HSEsol gives Tl2Hg3Te4 (space group C2/c) a heat of formation of -0.3 eV per atom.
rVV10 predicts that CdGeP$_{2}$ chalcopyrite has a heat of formation of -0.1 eV per atom. Experimentally, it has a formation enthalpy of -0.252 eV/atom.
r²SCAN+D4 predicts that chalcopyrite MgSiP$_{2}$ (space group I-42d) has a heat of formation of -0.5 eV per atom.
LAK gives A15 V$_{3}$Sn (space group Pm-3n) a local spin moment on V of 1.70 μB.
r²SCAN+U with independent particles and HSE06's gap, at 589 nm gives rock-salt CoO (space group Fm-3m) (on the r2SCAN+U structure) a refractive index n of 2.21 and a birefringence magnitude of 0.0251. Experiment gives it a refractive index of 2.3 (at 589 nm).
r²SCAN gives Cs$_{3}$Bi$_{2}$Br$_{9}$ perovskite a lattice parameter a of 8.039 Å and a lattice constant c of 9.939 Å. In the lab, it shows a = 7.967, c = 9.842 Å (layered vacancy-ordered perovskite, 300 K, powder XRD).
LAK predicts that antifluorite Be$_{2}$B has a volume per atom of 8 Å^3/atom. In the lab, it shows a volume of 8.49 Å³/atom (diffraction).
LC-ωPBE gives GdScO3 (space group Pnma) (on the r2SCAN structure) a calculated direct band gap of 11.69 eV.
vdW-DF-cx gives rhombohedral Bi$_{2}$Se$_{3}$ a C$_{33}$ of 42.5 GPa, a C$_{44}$ of 27.1 GPa and a C$_{66}$ of 30.8 GPa.
B3LYP predicts that AgTe (space group Pnma) (remark: it relaxed far from the starting structure) has a lattice parameter a of 23.612 Å, a unit-cell edge length b of 8.949 Å and a lattice constant c of 5.019 Å. Experimentally, AgTe (Pnma) has a = 20.1, b = 8.882, c = 4.614 Å (diffraction, on the paper's own axes).
AM05 gives NbIr (space group P4/mmm) a lattice parameter a of 2.835 Å and a lattice constant c of 3.850 Å. In the lab, NbIr (P4/mmm) shows a = 2.848, c = 3.859 Å (diffraction).
revPBE+D3 predicts that Bi$_{3}$(TeO$_{6}$)(BO$_{3}$) (space group P6$_{3}$) has a calculated direct band gap of 2.90 eV.